Simulation summary

- CrMo2Ta (P4mm): DFT (r2SCAN) states at the Fermi level per eV per atom of its element (Ta 5d) 0.24, states at the Fermi level per eV per atom of its element (Mo 4d) 0.31, states at the Fermi level per eV per atom of its element (Cr 3d) 0.61
- RbLiCd3O4 (Cm): r2SCAN shifted to the HSE06 gap computed onset above band gap 0.02 eV, onset of direct absorption at 10 per μm 2.84 eV, direct absorption at 589 nm 0.51 per μm, efficiency of an ideal solar cell 0.5 μm thick by direct absorption 19.8 %
- Ba2Pt4AgBi3 (P-4m2): r2SCAN+rVV10 interband ε2 (3 eV) 9.9, interband ε2 (5 eV) 7.3
- SnFe3 (Pmmn): DFT (r2SCAN) net magnetic moment 2.0 μB per atom [experiment: SnFe3 (P63/mmc): net moment = 1.7 μB/atom (at 2 K, by SQUID magnetometry, on a single crystal)]